First-principles data

hexagonal La2O3 (P-3m1), -3.6% uniaxial strain along [0001] / PBEsol / average electron effective mass 1.16 m₀
LiF (Fm-3m), +1% uniaxial strain along [001] / r2SCAN / average electron effective mass 0.88 m₀
wolframite InTaO4 (P2/c), on the lattice of YTaO4 / PBEsol (remark: doubtful) / average electron effective mass 0.69 m₀
MgGeN$_{2}$ (R$\bar{3}$m) / GLLB-SC / average electron effective mass 0.46 m₀
PbCl2 (Fm-3m) / PBEsol / average electron effective mass 0.45 m₀
wurtzite SiGe (P6$_{3}$mc), -2.4% biaxial strain in the (0001) plane, other dimensions held / r2SCAN / average electron effective mass 0.26 m₀
zincblende AlAs / r2SCAN / average electron effective mass 0.31 m₀; vs experiment: electron mass = 0.71 m_e (density-of-states, X minimum)
BaAg2S2 (I4/mmm) / PBE / average electron effective mass 0.18 m₀
Cs4HF3 (Pm-3m) / PBEsol / average electron effective mass 0.63 m₀
defect chalcopyrite HgGa$_{2}$Te$_{4}$ / r2SCAN+D3(BJ) (remark: doubtful) / average electron effective mass 0.13 m₀
CuAu-ordered InGaP$_{2}$, -2% biaxial strain in the (001) plane / LDA / average electron effective mass 0.09 m₀; vs experiment: InGaP2 (alloy, F-43m): electron mass = 0.092 m_e (film, optically detected cyclotron resonance)
rocksalt CaO (Fm$\bar{3}$m), -1.6% uniaxial strain along [111] / GLLB-SC / average electron effective mass 0.63 m₀; vs experiment: unstrained CaO (phase not stated): electron mass = 0.68 m_e (700 to 800 K, polaron, Hall mobility)
layered LCO, -3% (10-10) biaxial strain / PBEsol+U / average electron effective mass 1.60 m₀
KAs$_{4}$O$_{6}$Br (P6/mmm) / PBEsol / average electron effective mass 0.38 m₀
beta-cristobalite SiO2 (I-42d), +2% uniaxial strain along [001] / PBEsol / average electron effective mass 0.55 m₀; vs experiment: SiO2 (amorphous): electron mass = 0.5 m_e (film, tunnelling effective mass, thermally grown thin oxide, Fowler-Nordheim tunnelling)
2H-SnS$_{2}$, -0.5% biaxial strain in the (0001) plane / r2SCAN+D3(BJ) / average electron effective mass 0.43 m₀
zincblende GaAs, -4.5% biaxial strain in the (111) plane / WC / average electron effective mass 0.04 m₀; vs experiment: unstrained GaAs (zinc blende, F-43m): electron mass = 0.067 m_e (0 K)
cristobalite-type BPO$_{4}$ (I$\bar{4}$), +1.5% biaxial strain in the (001) plane, other dimensions held / optB86b-vdW / average electron effective mass 0.58 m₀
Be3HgS4 (P-43m) / PBEsol / average electron effective mass 0.21 m₀
3C-SiC (F-43m) / PBE+D3(BJ) / average electron effective mass 0.29 m₀; vs experiment: electron mass = 0.32 m_e (3C, conductivity)
wurtzite BP (P6$_{3}$mc) / GFN1-xTB (tight binding) / average electron effective mass 0.54 m₀; vs experiment: BP (zincblende, F-43m): electron mass = 0.67 m_e (300 K)
zincblende CdTe / PBE / average electron effective mass 0.05 m₀; vs experiment: electron mass = 0.1 m_e (zincblende)
Cs$_{3}$RbF$_{4}$ (Pm$\bar{3}$m) / PBEsol / average electron effective mass 0.42 m₀
NaTaN2 (R-3m), -2.4% biaxial strain in the (11-20) plane, other dimensions held / r2SCAN (remark: doubtful) / average electron effective mass 0.56 m₀
ScInN$_{2}$ (P3m1) / PBE / average electron effective mass 0.21 m₀
TiSi$_{3}$C$_{4}$ (P$\bar{4}$m2), +2% biaxial strain in the (001) plane, other dimensions held / LDA (remark: doubtful) / average electron effective mass 0.39 m₀
beta-NaN$_{3}$, at 7.5 GPa / r2SCAN / average electron effective mass 1.32 m₀
ScAlN$_{2}$ (R$\bar{3}$m), +1.6% biaxial strain in the (0001) plane / GLLB-SC / average electron effective mass 0.43 m₀
InAl$_{2}$As$_{3}$ (I$\bar{4}$m2) / SCAN / average electron effective mass 0.09 m₀
zincblende InP, -2.4% uniaxial strain along [111] / mBJ / average electron effective mass 0.12 m₀; vs experiment: unstrained InP (zincblende, F-43m): electron mass = 0.08 m_e (298 K)
rocksalt BaS / rev-vdW-DF2 / average electron effective mass 0.44 m₀
cubic GaP, at 2 GPa / PBE (remark: doubtful) / average electron effective mass 0.20 m₀; vs experiment: GaP (F-43m): electron mass = 0.25 m_e (n-type, cyclotron mass, B along [100], pulsed-field cyclotron resonance)